First-principles data

Experiment gives SrWO4 (I41/a) at ambient pressure a highest zone-centre phonon of 921 cm⁻¹ (room-temperature Raman scattering). scheelite strontium tungstate [I4_1/a] (at p = 8 GPa) was studied in PET-OMAD-S (machine-learned potential) (remark: without LO-TO splitting), where its highest Γ-point phonon frequency equals 928 cm-1.
Within DFT (PBEsol), ordered Ga0.5Al0.5As0.5Sb0.5 [R3m] ((10-10) biaxial strain, ε = -2%) (remark: without LO-TO splitting) is found to have a highest Γ-point phonon frequency of 337 cm-1.